trirutile-type Li₂TiF₆; M08-HX; calculated lowest direct band-gap energy E_dir 10.80 eV
hafnium platinum oxide HfPtO₄ (space group #12); SevenNet-0+D3(BJ) (machine-learned potential); K0 55 GPa
CSe2 (space group Pna21); PET-OMat-S (machine-learned potential) (remark: doubtful: it includes the strain energy of another functional's geometry); E_form 0.7 eV per atom
intermetallic Sc₃Rh₂Ag₃ (space group #189); DFT-r2SCAN; E_form -0.6 eV per atom
intermetallic Mg₇Tl (space group #187); MACE-MPA-0 (machine-learned potential); shear modulus (VRH average) 15.70 GPa; E_Hill 40.93 GPa; elastic constant C11 55.20 GPa; elastic constant C12 25.28 GPa; elastic constant C13 22.39 GPa; elastic constant C33 61.30 GPa
La5As4Sb (space group R-3m); MS0 (remark: doubtful: it includes the strain energy of another functional's geometry); E_form -1.6 eV per atom
Mg2LaTaO6 (space group R-3), +3% uniaxial strain along [11-20], other dimensions held; PET-MAD-S 1.6 (machine-learned potential); strain energy Es 9.680 meV atom⁻¹; uniaxial normal stress (compression negative) 7.893 GPa
CaMgAl2O5 (space group Cm); sX-LDA; E_onset (α = 10 μm⁻¹) 6.466 eV; R(589 nm) 8.058 %; index of refraction n for 589 nm light 1.793; optical extinction coefficient at a wavelength of 589 nm 0.000; index of refraction n for 193 nm light 2.086; optical extinction coefficient at a wavelength of 193 nm 0.148
In₃Ga₂AsSb₄ (space group #160), +0.5% (0001) biaxial strain; WC; atomic volume 32 Å³/atom
intermetallic Mo₃Ga₂ (space group #127); SOGGA11; R(589 nm) 51.63 %; index of refraction n for 589 nm light 4.217; optical extinction coefficient at a wavelength of 589 nm 2.767; index of refraction n for 193 nm light 1.719; optical extinction coefficient at a wavelength of 193 nm 1.549
intermetallic NiAl₃ (space group #47), +1.6% biaxial strain parallel to (001), zero out-of-plane strain; DFT-PBEsol; lowest zone-centre optic mode frequency (negative when imaginary) 121.4 cm⁻¹
intermetallic ScNi₂Pt₂Au (space group #44); DFT-HSE06; calculated electronic band gap 0.0 eV
CoAg2 (space group I4/mmm); EAM (force field); K0 131 GPa
C₂H₇N₃O₂ (space group #2), P = 4 GPa; rVV10; atomic volume 7 Å³/atom [experiment: C2H7N3O2 (P-1) at ambient pressure: volume = 7.98 Å³/atom (293 K, diffraction)]
CaZnSeTe (space group #160); DFT-PBEsol (remark: without LO-TO splitting); highest optical phonon frequency at Γ 248 cm⁻¹
nickel silicide Ni₇Si (space group #225); DFT-PBEsol; E_form -0.2 eV per atom
C₆N₆Se₃ (space group #11); rVV10; hole effective mass mh* harmonically averaged over directions 0.689 m_0
scandium titanium vanadium oxide ScTi₂VO₆ (space group #146), R3 site ordering, fraction of unlike pairs = 88%; DFT-r2SCAN; ρ_calc 4.428 g/cm^3; average distance from each atom to its closest neighbor 1.998 angstrom; cell parameter a 5.168 angstrom; length of lattice vector c 27.98 angstrom
Ba₂ZrS₂Te₂ (space group #139), uniaxial [001] strain of +1.5%; DFT-PBEsol; atomic volume 31 Å³/atom
intermetallic Pd₂Ni (space group #139), AFM, alternating (001) planes; HSE03; calculated electronic band gap 0.0 eV
SbNO (space group #24), uniaxial [001] strain of -3%; DFT-HSE06; calculated lowest direct band-gap energy E_dir 2.915 eV; hole effective mass mh* harmonically averaged over directions 3.341 m_0; strain energy Es 1.111 meV atom⁻¹; uniaxial normal stress (compression negative) -0.559 GPa
BaSrYFeO6 (space group F-43m); DFT (LDA); maximum spin magnetic moment on a single atom 2.168 μ_B
titanium vanadium germanide TiVGe₂ (space group #25), -1.5% (100) biaxial strain; DFT-r2SCAN; distance from V to its farthest first-shell neighbor 2.996 angstrom; perpendicular strain ε⊥ along the (100) normal 2.521 %
Pt3Al (space group Cmmm); DFT-HSE06; D(E) averaged from about 0.2 eV below to about 0.2 eV above EF 0.277 states/eV per atom; average electron speed at the Fermi level 6.904 10⁵ m/s